Computed values

Task: estimate the DFT (r2SCAN) result for CaMgGeO4 (Pnma, No. 62).
Answer: calculated least direct gap 4.47 eV

Q: What does hybrid DFT (HSE06) give for BaSnCl4 (Amm2, No. 38)?
A: The calculated least direct gap is 4.86 eV and the calculated band gap with spin-orbit coupling is 4.00 eV.

Task: estimate the hybrid DFT (HSE06) result for KNbN2 (I-42d).
Answer: calculated least direct gap 3.29 eV

Q: What does hybrid DFT (HSE06) give for BaInPbH (P3m1, No. 156)?
A: The calculated least direct gap is 0.20 eV.

Q: What does hybrid DFT (HSE06) give for CsHBr2 (R-3m)?
A: The calculated least direct gap is 5.69 eV.

Q: What does hybrid DFT (HSE06) give for Li3Al2Nb3O12 (R-3, No. 148)?
A: The calculated least direct gap is 4.23 eV.

Q: What does hybrid DFT (HSE06) give for Mg2H2Te (P-3m1, No. 164)?
A: The calculated least direct gap is 3.34 eV, the density is 3.51 g/cm³ and the energy above competing phases is 178 meV/atom.

Q: What does DFT (r2SCAN) give for NaLaRhH5 (P4/nmm, No. 129)?
A: The calculated least direct gap is 0.45 eV.

Q: What does hybrid DFT (HSE06) give for NaAgH2S2 (P3m1, No. 156)?
A: The calculated least direct gap is 2.13 eV.

Q: What does hybrid DFT (HSE06) give for KTl3F4 (P4mm, No. 99)?
A: The calculated least direct gap is 3.65 eV.

Q: What does hybrid DFT (HSE06) give for α-germanium monotelluride (R3m, No. 160)?
A: The calculated least direct gap is 0.98 eV.

Task: estimate the hybrid DFT (HSE06) result for ordered Hg0.5Cd0.5I2 (Pban, No. 50).
Answer: calculated least direct gap 2.40 eV and calculated band gap with spin-orbit coupling 2.06 eV

Task: estimate the hybrid DFT (HSE06) result for nickel ditelluride (C2/c, No. 15).
Answer: calculated least direct gap 0.98 eV

Q: What does DFT (r2SCAN) give for Zn14As2S17 (Cm, No. 8)?
A: The calculated least direct gap is 1.94 eV.

Q: What does hybrid DFT (HSE06) give for Ca2PI (R-3m, No. 166)?
A: The calculated least direct gap is 2.73 eV.

Task: estimate the hybrid DFT (HSE06) result for NaBe2F5 (C2/c, No. 15).
Answer: calculated least direct gap 10.47 eV

Task: estimate the hybrid DFT (HSE06) result for Y6Cu3I25 (Cm, No. 8).
Answer: calculated least direct gap 1.65 eV

Task: estimate the DFT (r2SCAN) result for Zn2(AsO3)(OH) (P1, No. 1).
Answer: calculated least direct gap 4.35 eV

Q: What does hybrid DFT (HSE06) give for Sr2CeTa2N6 (I4/mmm, No. 139)?
A: The calculated least direct gap is 1.86 eV.

Q: What does hybrid DFT (HSE06) give for Ba2BiPaO6 (P21/c, No. 14)?
A: The calculated least direct gap is 4.13 eV, the calculated band gap with spin-orbit coupling is 3.37 eV and the density is 7.78 g/cm³.

Q: What does hybrid DFT (HSE06) give for germanium dibromide (P-3m1, No. 164)?
A: The calculated least direct gap is 2.92 eV.

Q: What does hybrid DFT (HSE06) give for ScI2Cl (C2/m, No. 12)?
A: The calculated least direct gap is 3.07 eV.

Task: estimate the hybrid DFT (HSE06) result for zincblende cadmium(II) sulfide.
Answer: calculated least direct gap 2.11 eV
When it is measured, the band gap is 2.42 eV (sphalerite, 298 K).

Q: What does hybrid DFT (HSE06) give for LiAu2PS4 (I222)?
A: The calculated least direct gap is 2.70 eV.

Task: estimate the hybrid DFT (HSE06) result for CsPbAs (Imm2, No. 44).
Answer: calculated least direct gap 1.08 eV

Task: estimate the hybrid DFT (HSE06) result for thorium oxycarbonate (Amm2, No. 38).
Answer: calculated least direct gap 6.61 eV and density 7.29 g/cm³

Task: estimate the hybrid DFT (HSE06) result for PbMnTeI2 (P3m1).
Answer: calculated least direct gap 2.43 eV

Task: estimate the hybrid DFT (HSE06) result for Hf7O10F8 (Pc, No. 7).
Answer: calculated least direct gap 5.81 eV, calculated band gap with spin-orbit coupling 5.81 eV, density 8.07 g/cm³ and energy above competing phases 20 meV/atom

Q: What does r²SCAN+rVV10 give for rubidium germanium chloride (R3m, No. 160)?
A: The calculated least direct gap is 1.62 eV.
Experimentally, RbGeCl3 (P21/m) has an optical gap of 3.9 eV (powder, UV-visible absorption edge).

Task: estimate the hybrid DFT (HSE06) result for LiBaP (P213, No. 198).
Answer: calculated least direct gap 2.53 eV

Q: What does hybrid DFT (HSE06) give for lead dichloride (Fm-3m, No. 225)?
A: The calculated least direct gap is 5.14 eV.
In the lab, PbCl2 (Pnma) shows a band gap of 4.86 eV (probably a direct gap, at an unstated temperature, from optical spectra, on microcrystals embedded in NaCl).

Task: estimate the hybrid DFT (HSE06) result for Cu3TaTe4 (P-43m).
Answer: calculated least direct gap 2.25 eV